Calculated properties

Q: What does hybrid DFT (HSE06) give for polar orthorhombic (Pca2_1) Hf0.5Zr0.5O2, Gd on 6.25% of cation sites, Si on 3.12% of cation sites, compensating O vacancies on 1.56% of O sites (stress-free, one quasi-random Zr15Hf14Gd2SiO63 cell) (remark: not checked against measurements)?
A: The lattice constant a is 5.270 Å, the lattice constant b is 5.070 Å and the lattice constant c is 5.099 Å.

Task: estimate the r2SCAN+rVV10 result for rock-salt SrO with 4 Ba for Sr in 16 formula units (one quasi-random cell, stress-free, space group P1, pseudocubic axes a ≤ b ≤ c) (remark: not checked against measurements).
Answer: lattice constant a 5.241 Å, lattice constant b 5.242 Å, lattice constant c 5.244 Å, volume per formula unit 36.02 Å³ and largest deviation of a cell angle from 90° 0.2 degrees

Q: What does DFT (PBEsol) give for a perovskite (BaZrO3)_8 cell with 1 O missing and In occupying 2 of the Zr positions (lowest arrangement found, stress-free, space group Pmm2, pseudocubic axes a ≤ b ≤ c) (remark: not checked against measurements)?
A: The lattice constant a is 4.170 Å, the lattice constant b is 4.180 Å, the lattice constant c is 4.187 Å, the volume per formula unit is 72.99 Å³ and the mean bond angle at the anions that join octahedra is 170.3 degrees.

Q: What does DFT (PBEsol) give for Sc,Cl-codoped polar orthorhombic ZrO2 (Pca2₁) with Sc on 6.25% of cation sites and Cl on 3.12% of anion sites (stress-free, one quasi-random Zr30Sc2O62Cl2 cell) (remark: not checked against measurements)?
A: The lattice constant a is 5.281 Å, the lattice constant b is 5.075 Å and the lattice constant c is 5.093 Å.

Q: What does r2SCAN+rVV10 give for P-substituted zinc blende Al0.67Sc0.33N (4.17% of anion sites) (stress-free, one quasi-random Al32Sc16P2N46 cell) (remark: not checked against measurements)?
A: The lattice constant a is 4.574 Å.

Q: What does r2SCAN+rVV10 give for rutile-type TiO2 with 1 Dy and 1 Ta substituted on the Ti sublattice per 16-formula-unit cell (lowest arrangement found, stress-free, space group Cm, the ideal rutile cell's axes a ≤ b) (remark: not checked against measurements; the rutile cell can't hold a distortion that may lower it)?
A: The lattice constant a is 4.621 Å, the lattice constant b is 4.621 Å, the lattice constant c is 2.997 Å, the volume per formula unit is 32.00 Å³ and the largest deviation of a cell angle from 90° is 0.4 degrees.

Q: What does DFT (PBEsol) give for zinc-blende AlN doped with 6.25% Ca on the cation sublattice and compensated by 2.08% vacancies on the N sublattice (stress-free, one quasi-random Al45Ca3N47 cell) (remark: not checked against measurements)?
A: The lattice constant a is 4.425 Å.

Task: estimate the DFT (LDA) result for Dy-doped zinc-blende AlN (25% of cations replaced) (stress-free, one quasi-random Al36Dy12N48 cell) (remark: not checked against measurements).
Answer: lattice constant a 4.547 Å

As measured, MoB (I41/amd) has a = 3.11, c = 16.95 Å (tetragonal).
Task: estimate the DFT (PBEsol) result for MoB (space group #141).
Answer: lattice constant a 3.1027 Å and lattice constant c 16.8818 Å

As measured, Cu3Sn (Pmmn) has a = 4.32, b = 5.49, c = 4.74 Å (diffraction, on the paper's own axes).
Task: estimate the DFT (PBEsol) result for Cu3Sn (space group #59) (D0a structure, axes b < c < a).
Answer: lattice constant a 5.437 Å, lattice constant b 4.263 Å and lattice constant c 4.765 Å

Task: estimate the DFT (PBEsol) result for CaO in the rock-salt structure with Ba occupying 1 of the 16 Ca sites in the cell (stress-free, space group Im-3m, pseudocubic axes a ≤ b ≤ c) (remark: not checked against measurements).
Answer: lattice constant a 4.820 Å, lattice constant b 4.820 Å, lattice constant c 4.820 Å and volume per formula unit 27.99 Å³

Task: estimate the DFT (r2SCAN) result for wurtzite ZnS alloyed with Ca at 33.3% of the cation sites (stress-free, one quasi-random Zn32Ca16S48 cell) (remark: not checked against measurements).
Answer: lattice constant a 4.064 Å and lattice constant c 6.305 Å

Task: estimate the DFT (r2SCAN) result for HfOsGe (space group #189) (remark: the lattice has imaginary phonons at 295 K in one or more functionals).
Answer: lattice constant a 6.6887 Å and lattice constant c 3.7837 Å

Q: What does DFT (LDA) give for zinc-blende-type AlN alloyed with Be and Hf at cation fractions of 25% and 25%, respectively (stress-free, one quasi-random Al24Be12Hf12N48 cell) (remark: not checked against measurements)?
A: The lattice constant a is 4.390 Å.

Q: What does DFT (r2SCAN) give for Sr-doped polar orthorhombic Hf0.5Zr0.5O2 (Pca2₁) with Sr on 6.25% of cation sites and charge-compensating vacancies on 3.12% of O sites ((001) film at +2% biaxial strain, one quasi-random Hf15Zr15Sr2O62 cell) (remark: not checked against measurements)?
A: The lattice constant a is 5.396 Å, the lattice constant b is 5.159 Å and the lattice constant c is 5.072 Å.

Task: estimate the r2SCAN+rVV10 result for the anatase polymorph of TiO2 with 1 O-site vacancy and substitution of 2 Ti by Y per 24 formula units (lowest arrangement found, stress-free, space group Pm, the ideal anatase cell's axes a ≤ b) (remark: not checked against measurements).
Answer: lattice constant a 3.792 Å, lattice constant b 3.796 Å, lattice constant c 9.803 Å, volume per formula unit 35.28 Å³ and largest deviation of a cell angle from 90° 0.1 degrees

Task: estimate the DFT (LDA) result for rutile-type TiO2 with 1 Ga and 1 Sb substituted on the Ti sublattice per 16-formula-unit cell (lowest arrangement found, stress-free, space group Fmm2, the ideal rutile cell's axes a ≤ b) (remark: not checked against measurements).
Answer: lattice constant a 4.559 Å, lattice constant b 4.559 Å, lattice constant c 2.932 Å, volume per formula unit 30.47 Å³ and largest deviation of a cell angle from 90° 0.1 degrees

Q: What does DFT (r2SCAN) give for polar orthorhombic (Pca21) Hf0.5Zr0.5O2 with Sr on 3.12% of the cation sites and Ta on 6.25% of the cation sites (stress-free, one quasi-random Zr15Hf14Ta2SrO64 cell) (remark: not checked against measurements)?
A: The lattice constant a is 5.277 Å, the lattice constant b is 5.058 Å and the lattice constant c is 5.089 Å.

Task: estimate the r2SCAN+rVV10 result for polar orthorhombic (Pca21) Hf0.25Zr0.75O2 with Mg on 3.12% of the cation sites and compensating vacancies on 1.56% of the O sites (stress-free, one quasi-random Zr24Hf7MgO63 cell) (remark: not checked against measurements).
Answer: lattice constant a 5.252 Å, lattice constant b 5.049 Å and lattice constant c 5.085 Å

Measurements on AlAs (F-43m) at ambient pressure find a = 5.66 Å (298 K).
Task: estimate the DFT (PBEsol) result for AlAs (space group #216) (under a constant hydrostatic pressure of 8 GPa).
Answer: lattice constant a 5.505 Å

Q: What does DFT (r2SCAN) give for Gd,F-codoped polar orthorhombic Hf0.5Zr0.5O2 (Pca2₁) with Gd on 12.5% of cation sites and F on 6.25% of anion sites (stress-free, one quasi-random Hf14Zr14Gd4O60F4 cell) (remark: not checked against measurements)?
A: The lattice constant a is 5.306 Å, the lattice constant b is 5.103 Å and the lattice constant c is 5.144 Å.

Task: estimate the DFT (r2SCAN) result for planar-constrained hexagonal h-ZnO with 8.33% of the cations replaced by Na and 8.33% by Al (stress-free, one quasi-random Zn40Na4Al4O48 cell) (remark: not checked against measurements).
Answer: lattice constant a 3.445 Å and lattice constant c 4.391 Å

Q: What does DFT (PBEsol) give for Sn (space group #141) (white-tin-type structure)?
A: The lattice constant a is 5.835 Å and the lattice constant c is 3.154 Å.

Q: What does DFT (LDA) give for the 8-formula-unit perovskite BaZrO3 cell containing 1 Bi and 1 Na in place of Ba atoms (lowest arrangement found, stress-free, space group Pm, pseudocubic axes a ≤ b ≤ c) (remark: not checked against measurements)?
A: The lattice constant a is 4.116 Å, the lattice constant b is 4.140 Å, the lattice constant c is 4.151 Å, the volume per formula unit is 70.73 Å³, the mean bond angle at the anions that join octahedra is 167.9 degrees and the largest deviation of a cell angle from 90° is 0.2 degrees.

Task: estimate the DFT (LDA) result for Ca and Hf co-doped wurtzite Al0.67Sc0.33N (4.17% and 4.17% of cation sites, respectively) (stress-free, one quasi-random Al28Sc16Hf2Ca2N48 cell) (remark: not checked against measurements).
Answer: lattice constant a 3.299 Å and lattice constant c 4.921 Å

Q: What does hybrid DFT (HSE06) give for polar orthorhombic (Pca2_1) HfO2, Y on 12.5% of cation sites, Ge on 6.25% of cation sites, compensating O vacancies on 3.12% of O sites (stress-free, one quasi-random Hf26Y4Ge2O62 cell) (remark: not checked against measurements)?
A: The lattice constant a is 5.247 Å, the lattice constant b is 5.078 Å and the lattice constant c is 5.110 Å.

Q: What does DFT (PBEsol) give for planar-constrained hexagonal h-AlN with 4.17% of the cations replaced by Sr and 4.17% by Ti (stress-free, one quasi-random Al44Sr2Ti2N48 cell) (remark: not checked against measurements)?
A: The lattice constant a is 3.346 Å and the lattice constant c is 4.215 Å.

Q: What does r2SCAN+rVV10 give for rock-salt AlN co-doped with 8.33 at.% Ga and 8.33 at.% Lu (cation basis) (stress-free, one quasi-random Al40Ga4Lu4N48 cell) (remark: not checked against measurements)?
A: The lattice constant a is 4.128 Å.

Q: What does DFT (PBEsol) give for polar orthorhombic (Pca21) HfO2 with Sr on 3.12% of the cation sites and W on 3.12% of the cation sites (stress-free, one quasi-random Hf30SrWO64 cell) (remark: not checked against measurements)?
A: The lattice constant a is 5.241 Å, the lattice constant b is 5.032 Å and the lattice constant c is 5.059 Å.

Q: What does DFT (PBEsol) give for rock salt Al0.67Sc0.33N with As on 8.33% of the anion sites (stress-free, one quasi-random Al32Sc16N44As4 cell) (remark: not checked against measurements)?
A: The lattice constant a is 4.343 Å.

Task: estimate the DFT (PBEsol) result for the 8-formula-unit BaTiO3 perovskite supercell with 1 Ca substituted for Ba and 1 Zr for Ti (one quasi-random cell, stress-free, space group R3m, pseudocubic axes a ≤ b ≤ c) (remark: not checked against measurements).
Answer: lattice constant a 4.004 Å, lattice constant b 4.004 Å, lattice constant c 4.004 Å, volume per formula unit 64.21 Å³, mean bond angle at the anions that join octahedra 172.1 degrees and largest deviation of a cell angle from 90° 0.2 degrees

In the lab, CoAl (β, CsCl type, Pm-3m) at ambient pressure shows a = 2.864 Å.
Task: estimate the DFT (r2SCAN) result for CoAl (space group #221) (under a constant hydrostatic tension of 2 GPa).
Answer: lattice constant a 2.829 Å